Simulation summary

NaLiBa2H6 (Fm-3m) was studied in DFT-r2SCAN, where its formation energy equals -0.55 eV per atom.
1T-silicon disulfide (P-3m1, No. 164) was studied in DFT-r2SCAN, where its formation energy equals -0.63 eV per atom. In the lab, SiS2 (Ibam) shows a formation enthalpy of -250 kJ/mol, or -0.88 eV/atom (298 K, thermochemical tables).
L21 AlCu2Zr was studied in DFT-r2SCAN, where its formation energy equals -0.39 eV per atom.
Within DFT-r2SCAN, trigonal EuNa2O2 (P-3m1, No. 164) is found to have a formation energy of -1.97 eV per atom.
tetragonal ditantalum silicide (I4/mcm, No. 140) was studied in r2SCAN+rVV10, where its formation energy equals -0.62 eV per atom. Measurements on it find a formation enthalpy of -29.3 kcal/mol (298 K).
trigonal LiTe2U (P-3m1, No. 164) was studied in r2SCAN+rVV10, where its formation energy equals -1.11 eV per atom.
Within DFT-r2SCAN, marcasite-type RuP2 (Pnnm) is found to have a formation energy of -0.69 eV per atom.
Within r2SCAN+rVV10, ZrMoRu2 (I4/mmm) is found to have a formation energy of -0.10 eV per atom.